Computed values

| Compound | Symmetry | System | experiment | Method | Remark | Average volume per atom [Å^3/atom] |
|---|---|---|---|---|---|---|
| B2 nickel monoaluminide | Pm-3m | - | volume 11.96 Å³/atom (diffraction) | EAM (force field) | - | 11.4 |
| bismuth oxyselenide | I4/mmm | - | volume 18.49 Å³/atom (diffraction) | LDA | - | 17.7 |
| FeNiN | P4/mmm | (001)-plane biaxial strain: +1.5% | - | PBE | - | 10.0 |
| VMoN2 | P-3m1 | - | - | PBEsol | - | 9.1 |
| MoH | P42/mmc | - | - | PBEsol | - | 9.3 |
| delta′-niobium nitride | P63/mmc | P63/mmc before relaxation | volume 10.55 Å³/atom (diffraction) | r2SCAN | - | 10.7 |
| AuCuCd2Pb2 | F222 | - | - | SevenNet-l3i5 (machine-learned potential) | - | 23.5 |
| YbH2 | Pnma | -2% uniaxial strain along [100] | unstrained YbH2 (Pnma): volume 11.84 Å³/atom (diffraction) | PBEsol | - | 10.6 |
| HfZrSi4 | Amm2 | - | - | MACE-MPA-0 (machine-learned potential) | - | 16.4 |
| EuPd2Sn2 | P4/nmm | (100)-plane biaxial strain: -0.75% | - | PBEsol | - | 21.9 |
| VReS2Te2 | P-6m2 | +1% biaxial strain in the (0001) plane | - | PBE+D3(BJ) | - | 19.1 |
| K3SbCl6 | Fm-3m | - | - | r2SCAN | - | 34.3 |
| 2H-tungsten diselenide | - | -2.4% axial strain in the [0001] direction | unstrained WSe2 (P63/mmc): volume 20.15 Å³/atom (diffraction) | GFN1-xTB (tight binding) | - | 18.5 |
| Mg2Sn3O8 | C2/m | - | - | LDA | - | 12.2 |
| PbSiCO | P3m1 | - | - | rev-vdW-DF2 | - | 14.6 |
| zinc-blende InAs | F-43m | -2.4% biaxial strain in the (001) plane | unstrained InAs (F-43m): volume 27.79 Å³/atom (diffraction) | LDA | - | 26.8 |
| B82 Ni2In | - | - | volume 12.97 Å³/atom (diffraction) | PBEsol | - | 13.4 |
| CuInSn | I4mm | - | - | PET-OMat-S (machine-learned potential) | - | 21.3 |
| GaAl2N3 | P3m1 | - | - | LDA | - | 10.5 |
| FeCuSi2 | Pmn21 | - | - | PET-OMat-S (machine-learned potential) | doubtful: it relaxed to a cell whose proportions differ from the given one's by over 8% | 12.4 |
| HZO | Pmmn | +1% axial strain in the [010] direction | - | PET-OMAD-S (machine-learned potential) | - | 11.0 |
| Ti2CN | P4/mmm | - | - | SevenNet-l3i5 (machine-learned potential) | - | 10.0 |
| Co8Ge5Si3 | R3 | - | - | LAK | - | 11.8 |
| Ta4VC5 | R-3m | - | - | PET-OMAD-S (machine-learned potential) | - | 10.5 |